Simulation summary

formula  symmetry  case  observed  functional  remark  result
ZrTi7Au2Ag2  I4mm  +1.5% biaxial strain in the (001) plane  -  r2SCAN  -  strain normal to the (001) plane -2.094 %
rhombohedral AuSn  R-3m, #166  -  AuSn (P63/mmc): Young's modulus 71 GPa (resonance); AuSn (hexagonal, P63/mmc): Poisson's ratio 0.3 (resonance)  PBEsol  -  density of states within about 0.2 eV of the Fermi level 0.426 states/eV per atom; mean Fermi velocity 13.44 10⁵ m/s; shear modulus (Hill average) 14.86 GPa; Young's modulus (Hill average) 41.68 GPa; energy relative to the P4/mmm structure -92.21 meV/atom; Poisson's ratio (Hill average) 0.403
Ti2Rh  I4/mmm  at 5 GPa  -  PET-OMat-S (machine-learned potential)  -  volume 15.0 Å³ per atom
tetragonal MoMnPt4Al2  P4mm, #99  -  -  MS0  doubtful: it includes the strain energy of another functional's geometry  formation energy -0.69 eV per atom